DFT results

When alpha-aluminum (uniaxial strain ε = -2% along [001]) is calculated with r2SCAN meta-GGA, the ρλ figure of merit for basal-plane transport is 5.207 10⁻¹⁶ Ω m², the ρ_0λ along c is 5.476 10⁻¹⁶ Ω m² and the longitudinal stress in uniaxial tension (+) or compression (−) is -2.535 GPa.
We ran HSE06@PBE on NaCl-type barium selenide and found that its calculated band-gap energy is 2.69 eV. As measured, it has a band gap of 3.42 eV (NaCl type, single crystal, 2 K, indirect, X conduction band to Gamma valence band).
We ran DFT (PBEsol) on A15 Mo₃Ge and found that its ν_VRH is 0.287, its longitudinal sound speed in the polycrystalline material is 6.513 km/s, its polycrystalline transverse sound velocity is 3.559 km/s and its Debye temperature from elastic constants is 481.1 K. When it is measured, the Debye temperature is 510 K (polycrystal, calorimetric, low-temperature specific heat).
When rhombohedral Y₂ScGaN₄ [R3̄m] is calculated with DFT (PBE), the hole conductivity effective mass (directional harmonic mean) is 0.573 m_e.
When ZB indium phosphide (4 GPa) is calculated with DFT (PBEsol) (remark: without LO-TO splitting), the top zone-centre optical mode is 317 1/cm. Measurements on InP (zincblende, F-43m) at ambient pressure find a highest zone-centre phonon of 308.2 cm⁻¹ (4.2 K, quoted from earlier work).
We ran r2SCAN+D4 on wurtzite silicon carbide and found that its volume per atom is 10.3 Å^3/atom. Experimentally, SiC (P63mc) has a volume of 10.34 Å³/atom (diffraction).
We ran rSCAN on cubic rubidium sulfide and found that its calculated band-gap energy is 2.39 eV.
When rhombohedral cadmium chloride [R3̄m] (uniaxial strain ε = +2.4% along [112̄0]) is calculated with PBE+D3(BJ), the lowest optical-branch frequency at the BZ center (negative for an imaginary mode) is 124.1 1/cm, the average lattice thermal conductivity at room temperature is 2.097 W/(m·K), the lattice thermal conductivity κ_⊥ (normal to c) at room temperature is 2.726 W/(m·K), the c-axis component of the lattice thermal conductivity tensor at room temperature is 0.839 W/(m·K) and the isotopically pure lattice thermal conductivity κ_pure at room temperature, averaged over x, y and z is 2.110 W/(m·K).